* Ni₂PdMoGe₂ (space group #99): DFT-PBEsol (remark: without LO-TO splitting) highest Γ-point phonon frequency 291 cm^-1
* ordered MgAs₀.₅P₃.₅ (space group #1), +2% biaxial strain in the (001) plane: DFT-r2SCAN (remark: without LO-TO splitting) highest Γ-point phonon frequency 473 cm^-1
* PdNiCo₄Fe₆ (space group #12): PET-OMat-S (machine-learned potential) (remark: doubtful: the cell and its end members may not have kept one structure) mixing enthalpy with respect to Cmmm Fe₃Co₂Ni and Cmmm Fe₃Co₂Pd 10.57 meV atom⁻¹
* Pt5AuIn2 (space group I4/mmm): WC (remark: doubtful: the average over energy may be far from the value at the Fermi level itself, and can even change the other way) electronic density of states near the Fermi level (within about 0.2 eV) 0.557 states/eV per atom
* ordered In₀.₂₅Ga₀.₇₅Sb (space group #25): r²SCAN+SOC calculated band gap 0.00 eV [measured: In0.25Ga0.75Sb (alloy, F-43m): band gap 0.5 eV (polycrystal, 300 K, electrical and optical)]
* Na2TiO3 (space group Imm2): HSE06+BSE binding energy E_bind of the lowest momentum-direct exciton 1.709 eV, energy of the lowest optically active exciton 3.551 eV, n(589 nm) with excitonic effects 2.016
* GaIn₂P₃ (space group #146): DFT-r2SCAN lowest ω_opt(Γ) (< 0 if imaginary) 60.13 cm^-1
* La₂Zn (space group #63): DFT-r2SCAN (remark: without LO-TO splitting) highest Γ-point phonon frequency 122 cm^-1
* Ga₂In₅P₅As₂ (space group #160), +1.5% biaxial strain in the (0001) plane: DFT-HSE06 cell volume per atom 25.5 Å³ per atom
* Al₅GaAg (space group #123): HISS+SOC calculated band gap 0.00 eV
* V₃Ta₂ (space group #69), at 12 GPa: PBEsol+DMFT maximum dynamically screened moment of a d shell in the paramagnetic state 0.272 Bohr magnetons, highest instantaneous on-site magnetic moment of the d electrons 1.881 Bohr magnetons, quasiparticle mass enhancement 1.208
* CdMgSSe (space group #156), at 3 GPa: WC calculated band gap 1.71 eV
* AlCuBe₂S₄ (space group #121): PBEsol+D3 (remark: doubtful) orientationally averaged effective hole mass (harmonic average) 1.107 m0
* NiAg₂Co₃ (space group #12): PET-OMat-S (machine-learned potential) cell volume per atom 13.2 Å³ per atom
* hafnium orthosilicate (space group #216): r²SCAN0 calculated band gap 7.40 eV [measured: HfSiO4 (amorphous): band gap 6.0 eV]
* ordered Zr₀.₅Ti₀.₅Si₂ (space group #38): PBEsol+DMFT maximum dynamically screened moment of a d shell in the paramagnetic state 0.082 Bohr magnetons, highest instantaneous on-site magnetic moment of the d electrons 1.626 Bohr magnetons, quasiparticle mass enhancement 1.062
* Mn3Fe5 (space group R32): DFT-r2SCAN E_form 0.23 eV per atom
* TaAl₂AsO₈ (space group #65): DFT-PBEsol lowest ω_opt(Γ) (< 0 if imaginary) -68.04 cm^-1
* Heusler SnCo₂Sc: v2-sregTM electronic density of states near the Fermi level (within about 0.2 eV) 0.357 states/eV per atom, avg. Fermi velocity v_F 4.557 10⁵ m/s, DOS spin polarization near E_F 71.93 %, highest spin magnetic moment among all atomic sites 0.723 Bohr magnetons [measured: ordered moment 0.55 μB (for Co, magnetization at 5 K)]
* Co₂ZrP₂ (space group #164), +3% uniaxial strain along [11-20], other dimensions held: DFT-HSE06 electronic density of states near the Fermi level (within about 0.2 eV) 0.437 states/eV per atom, strain energy E_s 11.35 meV atom⁻¹, uniaxial stress σ (positive in tension) 8.777 GPa
* ScYCa₄Te₆ (space group #12): DFT-PBEsol (remark: without LO-TO splitting) highest Γ-point phonon frequency 203 cm^-1
* Be3Hg2Se3Te2 (space group Cm): evGW0@r²SCAN calculated band gap 1.44 eV
* NaGeSb (space group #160): N12 Voigt–Reuss–Hill shear modulus 16.75 GPa, Hill Young's modulus E_H 41.84 GPa, elastic tensor component C11 66.12 GPa, elastic tensor component C12 14.62 GPa, elastic tensor component C13 15.59 GPa, elastic tensor component C33 35.86 GPa
* GeSSe (space group #156): r²SCAN+D3(BJ) electronic density of states near the Fermi level (within about 0.2 eV) 0.089 states/eV per atom
* PtSnS₂Se₂ (space group #12): optB88-vdW calculated direct band gap 0.958 eV
* CuPdAg4 (space group Pmmm): DFT-PBEsol cell volume per atom 15.4 Å³ per atom
* GaYCO (space group #166), -4.5% uniaxial strain along [1-100], other dimensions held: DFT-r2SCAN static dielectric constant ε_0 18.0
* TiAg₄Se₄ (space group #121): DFT-r2SCAN (remark: without LO-TO splitting) highest Γ-point phonon frequency 296 cm^-1
* mercury(II) molybdate (space group #15), +1.2% biaxial strain in the (100) plane: vdW-DF3-opt1 calculated direct band gap 2.381 eV
* germania (space group #33), +1% uniaxial strain along [100]: SevenNet-0 (machine-learned potential) strain energy E_s 0.222 meV atom⁻¹, uniaxial stress σ (positive in tension) 0.443 GPa
* dinickel boride (space group #140), at 1.5 GPa: DFT-r2SCAN dilatation ΔV/V -0.535 %
* Zr₃Zn (space group #194): DFT (LDA) cell volume per atom 19.1 Å³ per atom